Simulation summary

| compound | space group | system | theory | remark | volume [Å³/atom] | expt. |
|---|---|---|---|---|---|---|
| Ta₅Pd₂ | I4/mmm | +1.2% uniaxial strain parallel to [100] | PET-MAD-S 1.6 (machine-learned potential) | - | 17.2 | - |
| CaPd₃B | Pm3̄m | - | r2SCAN meta-GGA | - | 15.7 | - |
| Sc4AsTe4 | I4/m | - | PET-OMat-S (machine-learned potential) | - | 27.0 | - |
| Sr2MgNbO6 | C2/m | - | r2SCAN meta-GGA | - | 12.8 | - |
| Y₄CoCuS₂ | Amm2 | under biaxial strain of +3% in the (001) plane | r2SCAN meta-GGA | - | 21.9 | - |
| Mg4Pd3Au | R-3m | - | r2SCAN meta-GGA | - | 16.1 | - |
| Au₄CuBi₄ | I4̄2m | - | MACE-MPA-0 (machine-learned potential) | - | 24.9 | - |
| AuBiTe | C2/c | - | PET-MAD-S 1.6+D3(BJ) (machine-learned potential) | doubtful: it relaxed to a cell whose proportions differ from the given one's by over 8% | 27.4 | - |
| Fe2Si | P-3m1 | - | MACE-MPA-0 (machine-learned potential) | - | 11.0 | - |
| A15 V₃Ir | - | - | PET-MAD-S 1.6 (machine-learned potential) | - | 13.4 | volume = 13.70 Å³/atom (diffraction) |
| HfCl4 | P2/c | -2% biaxial strain in the (001) plane | PET-MAD-S 1.6+D3(BJ) (machine-learned potential) | - | 26.4 | unstrained HfCl4 (P2/c): volume = 27.35 Å³/atom (diffraction) |
| SrCaZr₂O₆ | P4/mmm | - | SevenNet-0 (machine-learned potential) | - | 14.6 | - |
| CsGeO6Br | P312 | - | HSE06 hybrid DFT | - | 15.8 | - |
| Ta₂Ir₃Co₃ | Pm | - | DFT (PBEsol) | - | 13.3 | - |
| HgWO₄ (mercury(II) tungstate) | C2/c | - | HSE06 hybrid DFT | - | 15.0 | volume = 13.47 Å³/atom (295 K, diffraction) |
| Sc₄Se₃Te₃ | R3̄m | - | r²SCAN+D3(BJ) | - | 26.8 | - |
| Sc₂ZrPd | P4/mmm | - | DFT (PBEsol) | - | 20.0 | - |
| orpiment (diarsenic trisulfide) | - | under biaxial strain of +1% in the (010) plane | r²SCAN+D3(BJ) | - | 23.9 | unstrained As2S3 (P21/c): volume = 23.38 Å³/atom (diffraction) |
| In₄P₂BiSb | Pm | Pm-ordered, unlike-pair fraction 83% | PET-MAD-S 1.6 (machine-learned potential) | - | 30.7 | - |
| TaCr₄Al₃ | P4/mmm | - | MACE-MPA-0 (machine-learned potential) | - | 14.4 | - |
| L10 NiFe | P4/mmm | +2.25% uniaxial strain along [110] | vdW-DF2 | - | 12.3 | unstrained NiFe (P4/mmm): volume = 11.49 Å³/atom (diffraction) |
| CeLaCd₃Pb₃ | P4̄m2 | - | r2SCAN meta-GGA | - | 27.2 | - |
| Ti₂Si | I4/mcm | - | MS-B86bl | - | 15.6 | - |
| Ti₅CoZn₄ | P4/mmm | - | PET-OMat-S (machine-learned potential) | - | 15.1 | - |